Calculated properties

Ag2GeS2Te(100) surface in Imm2, thickness t = 4.1 Å by DFT-PBEsol -> conduction band minimum below the vacuum level 4.03 eV
CuAu-ordered copper indium sulfide in P-4m2, P incorporated on the In sublattice, on 1 of 8 sublattice sites by DFT-r2SCAN -> substitution energy 3.19 eV
ordered Ga0.75Al0.25As in Pmm2, neutral Al antisite on the As site (next to 2 Al and 2 Ga), relative to the pure elements, supercell of 32 atoms by AM05 (remark: doubtful: it includes the strain energy of another functional's geometry) -> formation energy E_f 3.36 eV
Cu2SiSe3(100) surface in Imm2, thickness t = 11.7 Å by r2SCAN+D3(BJ)-ATM -> computed VBM–CBM gap 0.44 eV
Sn2InPd3(110) surface in Cmcm, thickness t = 12.2 Å by DFT-r2SCAN -> average nearest-neighbor distance 2.692 Å, slab thickness between the outermost nuclei 10.11 Å, smallest interatomic separation 2.658 Å
ZrSSe in P2/m, neutral S monovacancy, supercell of 24 atoms by MS-PBEl (remark: doubtful: the moment doesn't fit the electron count, so bands are partly filled on this k-mesh) -> computed max. energy gap near E_F 0.928 eV, computed E_gap (HOMO-LUMO) 0.000 eV [lab value: ZrSSe (P-3m1): band gap = 1.46 eV (single crystal, n-type, approximate)]
mercury selenide (HgSe) in Cmc21 by PBE0 -> volume 29.4 Å³/atom [lab value: HgSe (F-43m): volume = 28.15 Å³/atom (diffraction)]
magnesium boron nitride (Mg3BN3) in P63/m by DFT-HSE06 -> computed direct band gap 3.811 eV